niahite (NH4MnPO4·H2O)
functional: HSE06
theoretical E_gap: 4.94 eV

Np3LiK4O12 (Im-3m, #229)
functional: HSE06
theoretical E_gap: 2.96 eV

Be2MgCs2S4 (C2/m, #12)
functional: r2SCAN
theoretical E_gap: 3.31 eV

6H-perovskite CoBa3Sb2O9
functional: HSE06
theoretical E_gap: 3.58 eV

Sc3MoN4 (P2/c)
functional: HSE06
theoretical E_gap: 1.28 eV

Li10Se4S (R-3m)
functional: r2SCAN
theoretical E_gap: 3.47 eV

fresnoite-type VBa2Si2O8
functional: HSE06
theoretical E_gap: 4.13 eV

rubidium hexaiodoplatinate (Rb2PtI6) (Fm-3m, #225)
functional: HSE06
theoretical E_gap: 1.02 eV
expt.: band gap 1.33 eV (powder)

Fe2La3P2N3 (I4/mmm, #139)
functional: HSE06
theoretical E_gap: 0.00 eV

Cu2EuKF8 (I422, #97)
functional: r²SCAN+U
theoretical E_gap: 0.92 eV

ScSrSi4N7 (P63mc, #186)
functional: HSE06
theoretical E_gap: 4.34 eV

Ce2Rb2S5 (Cmce, #64)
functional: r²SCAN+rVV10
theoretical E_gap: 0.71 eV

Bi3YLa3 (P213, #198)
functional: r²SCAN+rVV10
theoretical E_gap: 0.00 eV

Rb2RuO2F4 (C2/m)
functional: HSE06
theoretical E_gap: 3.12 eV

Bi3In2 (P1, #1)
functional: HSE06
theoretical E_gap: 0.00 eV

CeSb3S6 (P21/m, #11)
functional: HSE06
theoretical E_gap: 1.58 eV